{"formula": "LaSrLiI₆", "sg": "P3̄1c, #163", "xc": "r²SCAN", "magnetization M [Bohr magnetons per atom]": 0.00}
{"formula": "ZnSr₂N₂", "sg": "I4/mmm, #139", "xc": "r²SCAN", "density ρ [g/cc]": 4.70, "cohesive energy Ec [eV atom⁻¹]": 3.65}
{"formula": "TlHgNa₄Sb", "sg": "R3m, #160", "xc": "PBE", "density ρ [g/cc]": 5.02, "decomposition energy (negative if stable) [meV atom⁻¹]": 45, "cohesive energy Ec [eV atom⁻¹]": 1.60, "D(EF) [per eV per atom]": 0.34}
{"formula": "Pb3As2", "sg": "R-3m", "xc": "r2SCAN+rVV10", "magnetization M [Bohr magnetons per atom]": 0.00}
{"formula": "Pt₂SrSi₂", "sg": "P4/nmm, #129", "xc": "r2SCAN+rVV10", "mean atomic volume [Å3/atom]": 18.1}
{"formula": "IrAsS", "sg": "Pmn2₁, #31", "xc": "r²SCAN", "magnetization M [Bohr magnetons per atom]": 0.00}
{"formula": "ThGeO4", "sg": "I41/amd", "xc": "HSE06", "mean atomic volume [Å3/atom]": 14.3, "experiment": "volume 14.24 Å³/atom (diffraction)"}
{"formula": "SnSrBaO₄", "sg": "Cmc2₁, #36", "xc": "r²SCAN", "mean atomic volume [Å3/atom]": 15.7}
{"formula": "Ca2HfZrN4", "sg": "R-3m", "xc": "r²SCAN", "ΔEf [eV atom⁻¹]": -1.79}
{"formula": "tetragonal ScKRb₂F₆", "xc": "r²SCAN", "density ρ [g/cc]": 3.38, "decomposition energy (negative if stable) [meV atom⁻¹]": -14, "cohesive energy Ec [eV atom⁻¹]": 4.73}
{"formula": "Ca2Cu", "sg": "Pnma", "xc": "r2SCAN+rVV10", "ΔEf [eV atom⁻¹]": -0.06}
{"formula": "CuMnP2S6", "sg": "C2", "xc": "r2SCAN+rVV10", "ΔEf [eV atom⁻¹]": -0.46}
{"formula": "ZnGeAsP", "sg": "I2₁2₁2₁, #24", "case": "start: r²SCAN", "xc": "GW (G0W0 from r2SCAN)", "theoretical E_gap [eV]": 1.66}
{"formula": "NbTaO₃Cl₄", "sg": "P1, #1", "xc": "r2SCAN, of the electrons alone", "birefringence": 0.203, "n": 1.976}
{"formula": "CsNa2PS4", "sg": "I-42m", "xc": "G0W0 from r2SCAN", "theoretical difference between the direct and fundamental G0W0 band gaps without excitonic effects [eV]": 0.00}
{"formula": "CdK₆Te₄", "sg": "P6₃mc, #186", "xc": "r2SCAN+rVV10", "remark": "without LO-TO splitting", "maximum zone-center phonon frequency (no LO-TO splitting) [cm-1]": 153}
{"formula": "PbSrI₄", "sg": "Pmc2₁, #26", "xc": "r2SCAN+rVV10", "density ρ [g/cc]": 5.39, "decomposition energy (negative if stable) [meV atom⁻¹]": 13, "cohesive energy Ec [eV atom⁻¹]": 3.13}
{"formula": "δ-ZrH2", "sg": "Fm-3m", "xc": "r²SCAN", "ΔEf [eV atom⁻¹]": -0.62, "experiment": "ZrH2 (I4/mmm): formation enthalpy -164 kJ/mol (298 K, calorimetry)"}
{"formula": "In2TaIF6", "sg": "P-3", "xc": "r2SCAN+rVV10", "mean atomic volume [Å3/atom]": 22.4}
{"formula": "Be₂Pd", "sg": "I4/mmm, #139", "xc": "r²SCAN", "density ρ [g/cc]": 6.66, "decomposition energy (negative if stable) [meV atom⁻¹]": 94, "D(EF) [per eV per atom]": 0.31}
{"formula": "TaO₅As", "sg": "Pnma, #62", "xc": "evGW0 from r2SCAN", "lowest direct quasiparticle bandgap at the evGW₀ level [eV]": 6.74}
{"formula": "Cs2BrCl5", "sg": "R-3m", "xc": "HSE06, on the structure from r2SCAN+rVV10", "optical dielectric constant ε∞ calculated with HSE06": 3.29}
{"formula": "LuAlF6", "sg": "P21/c", "xc": "r²SCAN", "density ρ [g/cc]": 4.56, "decomposition energy (negative if stable) [meV atom⁻¹]": 29, "cohesive energy Ec [eV atom⁻¹]": 5.75}
{"formula": "Zn2H4C(CO3)2", "sg": "Cm", "xc": "r²SCAN", "mean atomic volume [Å3/atom]": 9.8}